DFT results

hexagonal niobium diboride, (0001) biaxial strain, ε$_∥$ = +1.2% by LDA => near-Fermi-level density of states (DOS, window half-width ≈ 0.4 eV) 0.328 states/eV per atom
tetragonal CZTS in I$\bar{4}$2m, aluminum at the zinc position, 1/4 substitution by PBE => a 5.497 Å, c 10.90 Å, average distance from the dopant site to its 4 nearest neighbors 2.287 Å, relative change in volume per atom 0.612 %
tetragonal SrTiO3 in I4/mcm by PBE => theoretical E$_g$ 1.88 eV; vs observed: band gap = 3.25 eV (perovskite, single crystal, 8 K, time-gated photoluminescence)
cubic barium stannate in Pm$\bar{3}$m, neutral tin vacancy defect, 40-atom supercell, elemental reference states by PBE+D3 (remark: doubtful: it includes the strain energy of another functional's geometry) => formation energy E$_f$ 10.14 eV